Calculated properties

Calculations on AgSc2AsSe2 (No. 119) with LDA yield a directionally averaged hole effective mass (harmonic mean) of 0.816 mₑ, a VRH shear modulus G of 6.26 GPa, an E_VRH of 18.17 GPa, a C11 of 80.13 GPa and a C12 of 58.77 GPa. With PBEsol, we obtain for Fr5CuO2Po (No. 123) (+0.5% uniaxial strain along [110]) (remark: doubtful: the gap is so narrow that the bands may be crossed or inverted) a calculated bandgap energy of 0.14 eV. With r²SCAN, we obtain for Mo2Co3Ag (P-6m2) (on the lattice of Mo2Co3Ni) a calculated bandgap energy of 0.00 eV. With PBEsol, we obtain for In2GaNSb2 (No. 156) a lowest zone-centre optic mode frequency (negative when imaginary) of 20.79 1/cm. With PBEsol, we obtain for ZrRu2Si (No. 225) (-3% uniaxial strain along [001]) an average volume per atom of 14.3 A^3/atom. Calculations on Si2CN4 (Aea2) (-1.2% uniaxial strain along [100]) with HSE06+BSE yield a lowest direct exciton binding energy of 1.462 eV and a BSE refractive index at 589 nm of 1.901. Calculations on carbonyl sulfide (COS) (No. 160) (at 3 GPa) with r2SCANh yield a calculated bandgap energy of 5.50 eV. Calculations on ScRhFeCd (No. 216) with PBEsol+SOC yield a net magnetic moment μ of 0.48 Bohr magnetons per atom. Calculations on Sc2AgIn (No. 225) with PBEsol yield a density of states N(E) averaged over approximately E_F ± 0.2 eV of 0.969 states/eV per atom and an average Fermi velocity of 2.318 10⁵ m/s. With SevenNet-0 (machine-learned potential), we obtain for Pt2Zn2Sn (No. 164) (remark: without LO-TO splitting) a highest-frequency Γ mode without LO–TO splitting of 183 1/cm. With r²SCAN, we obtain for Ag2ZnSiS2Se2 (No. 42) a unit-cell edge length a of 7.536 Å, a cell length b of 7.776 Å, a unit-cell edge length c of 12.24 Å, a theoretical density of 4.921 g cm⁻³, a mean nearest-neighbour distance of 2.311 Å and an average distance from Se to its 4 nearest neighbors of 2.516 Å. Calculations on Zn6HgSe3Te4 (No. 160) with r²SCAN (remark: without LO-TO splitting) yield a highest-frequency Γ mode without LO–TO splitting of 228 1/cm. With PET-OMAD-S+D3(BJ) (machine-learned potential), we obtain for InSb3STeSe4 (No. 8) a bulk modulus B of 46 GPa. Calculations on TlCdFCl2 (No. 11) with LDA (remark: doubtful: it includes the strain energy of another functional's geometry) yield a formation energy from the elements of -1.47 eV per atom. With PBEsol, we obtain for ErPt5 (No. 191) (remark: doubtful) a density of states N(E) averaged over approximately E_F ± 0.2 eV of 1.421 states/eV per atom. With DD-RSH-CAM, we obtain for boron monoselenide (BSe) (No. 166) (at 0.5 GPa) a calculated smallest valence-to-conduction band gap at the same k-point of 4.127 eV. Calculations on Sb2Ga2PAs3 (No. 25) with PBEsol (remark: without LO-TO splitting) yield a highest-frequency Γ mode without LO–TO splitting of 307 1/cm. With PBEsol, we obtain for MgCd4S5 (Imm2) an average volume per atom of 24.2 A^3/atom. With MS-B86bl, we obtain for Cu2GaAlTe4 (No. 82) (remark: doubtful) an electron effective mass of 0.21 mₑ. Calculations on Sc3Co6In2Ga (No. 12) with PBEsol yield a density of states N(E) averaged over approximately E_F ± 0.4 eV of 0.480 states/eV per atom, a VRH shear modulus G of 71.86 GPa, an E_VRH of 186.0 GPa, a Voigt-Reuss-Hill Poisson ratio ν_VRH of 0.294, an isotropic aggregate V_P of 5.587 km/s and a polycrystalline transverse sound velocity of 3.016 km/s. With PBEsol, we obtain for MgHg2ZnTe4 (R3m) a lowest zone-centre optic mode frequency (negative when imaginary) of 18.80 1/cm. Calculations on Cs3KH4 (No. 65) with r²SCAN yield a calculated bandgap energy of 2.48 eV. Calculations on TaVCSe2 (No. 156) with PBEsol+DMFT yield a max. long-lived d moment (PM state) of 0.068 μ_B, a largest instantaneous d-shell magnetic moment of 1.784 μ_B and a quasi-particle mass in units of the bare band mass of 1.121. With r²SCAN, we obtain for Hg3ZnSe4 (No. 38) (at 2 GPa) (remark: without LO-TO splitting) a highest-frequency Γ mode without LO–TO splitting of 201 1/cm. With PBEsol, we obtain for MgLaPd2Al (No. 119) an in-plane ρλ product of 10.88 10⁻¹⁶ Ω m², a ρλ product along [001] of 19.39 10⁻¹⁶ Ω m², a Voigt-Reuss-Hill Poisson ratio ν_VRH of 0.392, an isotropic aggregate V_P of 4.222 km/s, a polycrystalline transverse sound velocity of 1.777 km/s and an elastic Debye temperature θ_D of 220.2 K. With GFN1-xTB (tight binding), we obtain for rucklidgeite (PbBi2Te4) (remark: without LO-TO splitting) a highest-frequency Γ mode without LO–TO splitting of 190 1/cm. With HISS, we obtain for Cd2Hg3Te5 (No. 160) (-2% biaxial strain in the (0001) plane) a calculated bandgap energy of 0.77 eV. Calculations on YCuO3 (No. 167) with PBEsol yield a density of states N(E) averaged over approximately E_F ± 0.4 eV of 0.273 states/eV per atom and a maximum phonon frequency at Γ (simulation cell) of 622.5 1/cm. With r²SCAN, we obtain for Fe3Ge (Fm-3m) (remark: doubtful) an average volume per atom of 11.9 A^3/atom. In experiments on Fe3Ge (P63/mmc), the volume is 12.21 Å³/atom (diffraction). Calculations on BaS2 (Immm) with r²SCAN yield a lowest zone-centre optic mode frequency (negative when imaginary) of 97.09 1/cm. With r2SCAN+SOC, we obtain for SiSn (No. 166) a density of states N(E) averaged over approximately E_F ± 0.2 eV of 0.177 states/eV per atom. With vdW-DF-cx, we obtain for Nb2PtAl3 (No. 194) a density of states N(E) averaged over approximately E_F ± 0.4 eV of 0.431 states/eV per atom.